Simulation summary

* orthorhombic CIF3 [Cmc2_1, orthorhombic]: HSE06+D3 (remark: doubtful: two programs disagree under rev-vdW-DF2) lattice constant a 8.088 Å, lattice constant b 10.79 Å, lattice constant c 4.922 Å
* monoclinic AlNi4Ca4 [C2/m, monoclinic]: r2SCAN volume 20.4 Å³/atom
* monoclinic AgAuSi4P4 [P2/c, monoclinic]: r2SCAN density of states within about 0.4 eV of the Fermi level 0.163 states/eV per atom
* TaNb3Pt2Si4 [Cm]: LDA density of states within about 0.2 eV of the Fermi level 0.348 states/eV per atom
* CsMnBr3 [P63/mmc], +1% biaxial strain in the (0001) plane: PBEsol (remark: not the ground state) largest spin moment on one atom 4.371 μB, magnetocrystalline anisotropy (positive for an easy axis) -0.027 meV/atom, magnetocrystalline anisotropy per volume (positive for an easy axis) -0.136 MJ/m³, orbital moment of the most magnetic element 0.012 μB, energy relative to the unstrained cell 0.557 meV/atom, mean in-plane stress, positive in tension 0.323 GPa; vs expt.: unstrained CsMnBr3 (P63/mmc): ordered moment = 3.3 μB (for Mn, neutron diffraction)
* YAgSi [P63/mmc]: HSE06 bulk modulus 90 GPa
* C15 Pt2Pu: HISS volume 18.7 Å³/atom; vs expt.: volume = 18.53 Å³/atom (diffraction)
* LiZrNiIn [P4222]: HISS+SOC (remark: doubtful: it includes the strain energy of another functional's geometry) energy relative to the F-43m order 286.5 meV/atom
* tetragonal NiCa2O3Br [P4/nmm, tetragonal]: LDA theoretical band gap 0.00 eV
* tetragonal Zn2Nb3 [I4/mmm, tetragonal]: r2SCAN+SOC density of states within about 0.2 eV of the Fermi level 0.760 states/eV per atom
* tetragonal Ga3PtLa [I4mm, tetragonal]: AM05 density of states within about 0.2 eV of the Fermi level 0.462 states/eV per atom
* tetragonal RuMnTa2 [P4/mmm, tetragonal]: r2SCAN net moment 0.00 μB/atom